DFT results

| Crystal | Symmetry | System | Method | Remark | Result | experimental value |
|---|---|---|---|---|---|---|
| Zn2ScPd2 | C2/m | - | HSE06 | - | theoretical band gap E$_g$ 0.00 eV | - |
| Al$_2$PtRu$_2$Ti | Cmmm, orthorhombic | - | HSE06 | - | lowest q = 0 optical phonon frequency ν$_{opt}$ (minus sign if imaginary) 123.0 1/cm | - |
| Cd$_3$Se$_2$Te | P3m1, trigonal | - | r2SCAN+SOC | - | formation enthalpy -0.67 eV atom⁻¹ | - |
| La$_2$NSnY | P4/mmm, tetragonal | - | TM | - | formation enthalpy -1.11 eV atom⁻¹ | - |
| CoFe$_8$Ni$_3$ | C2/m, monoclinic | - | PBEsol | - | formation enthalpy 0.06 eV atom⁻¹ | - |
| AlIrRhTa | Pmmm, orthorhombic | - | LDA | - | formation enthalpy -0.60 eV atom⁻¹ | - |
| NaAu3TiS4 | P-43m | - | TASK | - | theoretical band gap E$_g$ 1.15 eV | - |
| L21 Cu$_2$InSc | - | +2% biaxial strain in the (001) plane | MS-PBEl | - | density of electronic states g(E) within roughly 0.2 eV on either side of the Fermi level 0.363 states/eV per atom; Fermi-surface average of v$_F$ 6.187 10⁵ m/s; elastic strain energy 4.191 meV/atom; direction-averaged in-plane stress σ$_{ip}$ (positive for tension) 2.534 GPa | - |
| Co2PtNiAl2 | P4mm | - | HSEsol | doubtful: the cell isn't fully relaxed | volume per atom 12.0 Å³/atom | - |
| tellurium disulfide | P$\bar{3}$m1, trigonal | +1.5% biaxial strain in the (0001) plane | r2SCAN+D3(BJ) | - | lattice parameter a 3.846 Å; cell parameter along the c axis 5.797 Å; crystal density 4.286 g/cm³; ⟨d$_{NN}$⟩ 2.691 Å; shortest bond length from Te to its first coordination sphere 2.691 Å; largest Te–ligand distance in the first coordination shell 2.691 Å | - |
| ZrMnCoGe | F-43m | -1.5% biaxial strain in the (001) plane | B3LYP+SOC | - | volume per atom 13.7 Å³/atom | - |
| Al$_3$Ga$_2$InSb$_6$ | P3m1, trigonal | - | r2SCAN | - | lowest q = 0 optical phonon frequency ν$_{opt}$ (minus sign if imaginary) 29.42 1/cm | - |
| MoSTe | F-43m | - | PBEsol | - | volume per atom 21.7 Å³/atom | - |
| BaCuGaPd | R3m, rhombohedral | - | PET-MAD-S 1.6 (machine-learned potential) | - | compression modulus 55 GPa | - |
| N$_2$O$_2$S$_2$Se | C2/c, monoclinic | at 1 GPa | r2SCAN+D3(BJ) | - | volume per atom 16.6 Å³/atom | - |
| CuGaMg$_4$ | I422, tetragonal | - | PBEsol | - | density of electronic states g(E) within roughly 0.2 eV on either side of the Fermi level 0.404 states/eV per atom; Drude plasma energy ħω_p averaged over directions 6.552 eV; ab-plane unscreened plasma frequency 6.527 eV; c-axis Drude plasma frequency 6.603 eV; orientationally averaged ρλ figure of merit 10.72 10⁻¹⁶ Ω m²; bulk resistivity × MFP, basal plane 10.58 10⁻¹⁶ Ω m² | - |
| HfSnO4 | C2/c | - | SOGGA | doubtful: it includes the strain energy of another functional's geometry | formation enthalpy -2.63 eV atom⁻¹ | - |
| InHCl | I4/mmm | at 2 GPa | r2SCAN | - | lowest q = 0 optical phonon frequency ν$_{opt}$ (minus sign if imaginary) 32.24 1/cm | - |
| chalcopyrite copper gallium selenide | I$\bar{4}$2d, tetragonal | +1.5% biaxial strain in the (110) plane | PBEsol | - | elastic strain energy 3.870 meV/atom; direction-averaged in-plane stress σ$_{ip}$ (positive for tension) 1.901 GPa | - |
| HfZr2S2Se4 | P3m1 | - | PET-OMAD-S+D3(BJ) (machine-learned potential) | - | lowest q = 0 optical phonon frequency ν$_{opt}$ (minus sign if imaginary) 30.67 1/cm | - |
| Al$_3$Ru$_4$W | I4/mmm, tetragonal | -2.25% uniaxial strain along [100] | r2SCAN | - | volume per atom 13.5 Å³/atom | - |
| Ga4TeSeS2 | Cm | -1% biaxial strain in the (100) plane | PET-OMAD-S+D3(BJ) (machine-learned potential) | - | volume per atom 22.9 Å³/atom | - |
| MgB | R-3m | - | WC | - | density of electronic states g(E) within roughly 0.2 eV on either side of the Fermi level 0.230 states/eV per atom; Fermi-surface average of v$_F$ 7.001 10⁵ m/s | - |
| α-tin(II) sulfide | Pnma, orthorhombic | +1.5% biaxial strain in the (001) plane | PBEsol | - | volume per atom 23.7 Å³/atom | unstrained SnS (Pnma): volume = 24.31 Å³/atom (diffraction) |
| ordered PbHg$_2$Se$_{1.5}$S$_{1.5}$ | P1, triclinic | +1% biaxial strain in the (001) plane | BEEF-vdW | doubtful: it relaxed to a cell whose proportions differ from the given one's by over 8% | volume per atom 32.7 Å³/atom | - |
| Li2HgGeS2Te2 | C2 | - | HSE06 | - | theoretical band gap E$_g$ 1.83 eV | - |
| AsGa$_6$P$_2$Sb$_3$ | C2/m, monoclinic | - | PET-OMAD-S (machine-learned potential) | - | compression modulus 68 GPa | - |
| AgB$_2$CuS$_4$ | I$\bar{4}$, tetragonal | -1.2% biaxial strain in the (100) plane | PBEsol | - | lowest q = 0 optical phonon frequency ν$_{opt}$ (minus sign if imaginary) 60.53 1/cm | - |
| C$_4$MoSnW$_2$ | P3m1, trigonal | - | r2SCAN-L | - | volume per atom 13.4 Å³/atom | - |
| MgAlGaSnAs4 | I-4 | at 4 GPa | HISS | - | lowest q = 0 optical phonon frequency ν$_{opt}$ (minus sign if imaginary) 75.38 1/cm | - |
| K2TeBr4I2 | I4/m | - | PET-OMat-S (machine-learned potential) | - | volume per atom 40.2 Å³/atom | - |
| MgZnO2 | P-3m1 | at 10 GPa | PBEsol | - | lowest q = 0 optical phonon frequency ν$_{opt}$ (minus sign if imaginary) 91.46 1/cm; lattice thermal conductivity at 300 K, averaged over x, y and z 10.14 W m-1 K-1; κ$_L$ (⊥ c, 300 K) 11.55 W m-1 K-1; lattice thermal conductivity parallel to c (300 K) 7.313 W m-1 K-1; lattice thermal conductivity (κ$_{xx}$ + κ$_{yy}$ + κ$_{zz}$)/3 at 300 K with one isotope per element 10.43 W m-1 K-1 | - |